compound; space group; case; measured; functional; remark; result
AgGaPH; P3m1; -; -; PET-MAD-S 1.6 (machine-learned potential); without LO-TO splitting; maximum zone-center phonon frequency (no LO-TO splitting) 1414 1/cm
rock-salt MgO; -; +1% uniaxial strain along [001]; unstrained MgO (Fm-3m): volume 9.35 Å³/atom (300 K, diffraction); optPBE-vdW; -; mean atomic volume 9.6 Å³ per atom
Ag2Al2Se3S; C2, #5; -; -; optPBE-vdW; -; E_mix (ref. AgAlSe2 and AgAlS2, both I-42d) 3.138 meV/atom
hexagonal La2O3; P-3m1, #164; -; La2O3 (Ia-3): volume 18.62 Å³/atom (diffraction); r²SCAN; -; mean atomic volume 16.4 Å³ per atom